First-principles data

HSE run on BaIBr (Pnma) finished: theoretical E_g = 4.4 eV; vs expt.: band gap = 5.58 eV (measured exciton peak)
r2SCAN+rVV10 run on LiCrGeTe3 (P21/m) finished: DOS effective mass m*_DOS (holes) = 1.0 m_0, valence band effective density of states N_v at 300 K = 2.6e+19 cm⁻³, separation of the two highest valence bands in the VBM spin channel = 0.11 eV